* SrNiCu2 (space group No. 166): DFT-PBEsol V/N 18.6 Å³/atom
* MgSnZn2O4 (space group No. 8): DFT-PBEsol V/N 12.9 Å³/atom
* Sr3STeSe (space group P2/m): DFT-PBEsol V/N 30.8 Å³/atom
* Cs3BAs2 (space group No. 15): DFT-PBEsol V/N 37.7 Å³/atom
* Mg2Zn3O5 (space group No. 5): SCAN+rVV10 V/N 11.7 Å³/atom
* La4GaSb (space group C2/c): r2SCAN+SOC V/N 31.6 Å³/atom
* Pd8Cu (space group No. 139): EAM (force field) V/N 14.5 Å³/atom
* CsNa2TaSe3S (space group No. 8): DFT-HSE06 V/N 32.7 Å³/atom
* K2SBr3Cl3 (space group No. 42): PBEsol+D3(BJ) V/N 25.4 Å³/atom
* CaPdSnGe (space group No. 36): PET-MAD-S 1.6 (machine-learned potential) V/N 21.0 Å³/atom
* Sr2NiPt3Si4 (space group No. 115): DFT-r2SCAN V/N 17.9 Å³/atom
* Be4HfZr (space group No. 12): PET-OMAD-S (machine-learned potential) V/N 13.1 Å³/atom
* Mn2PtAg (space group No. 22): DFT-r2SCAN V/N 15.7 Å³/atom
* HfZrCo2Zn2 (space group No. 6): DFT-PBEsol V/N 14.7 Å³/atom
* AlB2 (aluminum diboride) (space group No. 191): DFT-r2SCAN V/N 8.4 Å³/atom
* Zr6FeCo5 (space group No. 65): PET-OMat-S (machine-learned potential) V/N 16.2 Å³/atom
* CaGa2B2O7 (space group R-3c): DFT-PBEsol V/N 13.7 Å³/atom
* Ca2Sc2Sb2P (space group I4/mmm): DFT-PBEsol V/N 26.5 Å³/atom
* Mg3RuPd2InGe2 (space group No. 38): DFT-PBEsol V/N 16.6 Å³/atom
* V2NbGa2 (space group No. 127): DFT-HSE06 V/N 14.8 Å³/atom
* TiSnSi2O8 (space group No. 47): rigid-ion Morse (force field) V/N 9.8 Å³/atom
* SrFeRhP2 (space group No. 119): DFT-r2SCAN V/N 17.5 Å³/atom
* Rb2AgBiCl6 (rubidium silver bismuth chloride) (space group No. 87): PET-OMAD-S (machine-learned potential) V/N 29.2 Å³/atom
* Zr2ZnSi (space group No. 38): PET-OMat-S (machine-learned potential) V/N 18.6 Å³/atom
* MgB2F8 (space group No. 12): rVV10 V/N 11.6 Å³/atom
* NbW (space group No. 65): r2SCAN+rVV10 V/N 16.7 Å³/atom
* PtAu (space group Cmmm): r2SCAN+SOC V/N 16.4 Å³/atom
* B8 magnesium telluride: DFT-r2SCAN V/N 26.3 Å³/atom [observed: MgTe (P63mc): volume = 32.42 Å³/atom (diffraction)]
* NaLiZnO2 (space group No. 12): DFT-PBEsol V/N 11.5 Å³/atom
* Co4Se3S5 (space group No. 146): DFT-r2SCAN V/N 14.5 Å³/atom
* SrTa2O6 (space group C2/m): DFT-r2SCAN V/N 14.8 Å³/atom [observed: SrTa2O6 (Pnma): volume = 13.12 Å³/atom (diffraction)]
* HfZrS4 (space group No. 15): r2SCAN+D3(BJ) V/N 22.5 Å³/atom